Calculated properties

With PBEsol, we obtain for CrFePtNi [Pmm2] (+0.75% biaxial strain in the (100) plane) a density of states within about 0.4 eV of the Fermi level of 0.970 states/eV per atom, a largest spin moment on one atom of 2.492 μB, an energy relative to the unstrained cell of 2.021 meV/atom and a mean in-plane stress, positive in tension of 3.485 GPa.
With rev-vdW-DF2, we obtain for Pb8C7Ge [P3m1] (at a pressure of 2 GPa) a density of states within about 0.4 eV of the Fermi level of 0.205 states/eV per atom.
Calculations on Mg6CuO7 [R-3m] with PBEsol (remark: doubtful) yield a density of states within about 0.4 eV of the Fermi level of 0.192 states/eV per atom and a spin polarisation near the Fermi level of -92.34 %.
Calculations on VW3Ge2Si6 [Cm] with PBEsol yield a density of states within about 0.4 eV of the Fermi level of 0.263 states/eV per atom.
With PBE, we obtain for fct CoPt (AFM, alternating (110) planes) a density of states within about 0.4 eV of the Fermi level of 2.058 states/eV per atom, a largest spin moment on one atom of 1.424 μB and an energy relative to the ferromagnetic start of 284.4 meV per Co atom. Experimentally, CoPt (P4/mmm) has an ordered moment of 1.7 μB (for Co, on a powder).
Calculations on RuCo2NiSi8 [C2/m] (at a pressure of 6 GPa) with PBEsol yield a density of states within about 0.4 eV of the Fermi level of 0.337 states/eV per atom.
Calculations on Ti3C2Ge MAX phase (at a pressure of 3 GPa) with PBE yield a density of states within about 0.4 eV of the Fermi level of 0.308 states/eV per atom.
Calculations on RuPd [P4/mmm] (on the lattice of MnPd) with LDA (VWN) yield a density of states within about 0.4 eV of the Fermi level of 1.473 states/eV per atom.
Calculations on Mn3AlC [Pm-3m] (AFM, alternating (111) planes) with TPSS yield a density of states within about 0.4 eV of the Fermi level of 0.769 states/eV per atom and a largest spin moment on one atom of 1.644 μB. Measurements on Mn3AlC (perovskite type, Pm-3m) find an ordered moment of 1.25 μB (for Mn).
Calculations on ZrMoTi2O8 [C222] with PBE yield a density of states within about 0.4 eV of the Fermi level of 0.366 states/eV per atom, a spin polarisation near the Fermi level of 73.67 % and a largest spin moment on one atom of 1.309 μB.
With PBEsol, we obtain for La2Pd2ZnSn [Pc] (biaxial ε∥ = -1.2%, (100) plane) a density of states within about 0.4 eV of the Fermi level of 0.698 states/eV per atom, an energy relative to the unstrained cell of 1.268 meV/atom and a mean in-plane stress, positive in tension of -0.750 GPa.
Calculations on LuVCd [Fmm2] with PBE yield a density of states within about 0.4 eV of the Fermi level of 0.631 states/eV per atom and a largest spin moment on one atom of 2.386 μB.
Calculations on SnSi11 [P3m1] (-2.25% biaxial strain in the (0001) plane, other dimensions held) with rSCAN yield a density of states within about 0.4 eV of the Fermi level of 0.068 states/eV per atom.
With LDA, we obtain for Ga5BN4Sb2 [P3m1] a density of states within about 0.4 eV of the Fermi level of 0.128 states/eV per atom.
Calculations on Zr5TiN6 [Pmmm] (biaxial ε∥ = -3%, (001) plane) with r2SCAN yield a density of states within about 0.4 eV of the Fermi level of 0.329 states/eV per atom, an energy relative to the unstrained cell of 38.04 meV/atom and a mean in-plane stress, positive in tension of -18.13 GPa.
With PW91, we obtain for ZrGe [Cmcm] a density of states within about 0.4 eV of the Fermi level of 0.411 states/eV per atom.
With PW91, we obtain for RuCo2Ni2Si10 [I4mm] (-2.25% biaxial strain in the (001) plane, other dimensions held) a density of states within about 0.4 eV of the Fermi level of 0.265 states/eV per atom.
With PBEsol, we obtain for K3W4S12 [Im-3m] (at a pressure of 8 GPa) a density of states within about 0.4 eV of the Fermi level of 0.399 states/eV per atom.
Calculations on TiMoN2 [C2/m] (biaxial ε∥ = +1.6%, (100) plane) with r2SCAN yield a density of states within about 0.4 eV of the Fermi level of 0.358 states/eV per atom, an energy relative to the unstrained cell of 10.10 meV/atom and a mean in-plane stress, positive in tension of 10.39 GPa.
With LDA, we obtain for MgHgTe10 [C2/m] a density of states within about 0.4 eV of the Fermi level of 0.368 states/eV per atom.
Calculations on CoNiCuAl3 [Cmcm] with r2SCAN yield a density of states within about 0.4 eV of the Fermi level of 0.468 states/eV per atom.
Calculations on Ti5S8 [C2/m] (biaxial ε∥ = +2.4%, (001) plane) with PBE yield a density of states within about 0.4 eV of the Fermi level of 0.630 states/eV per atom, an energy relative to the unstrained cell of 9.693 meV/atom and a mean in-plane stress, positive in tension of 3.195 GPa.
With LDA, we obtain for TaRu3 [R-3m] a density of states within about 0.4 eV of the Fermi level of 1.114 states/eV per atom.
Calculations on ordered TaMoS3.5Se0.5 [P3m1] with LDA (remark: doubtful) yield a density of states within about 0.4 eV of the Fermi level of 0.331 states/eV per atom.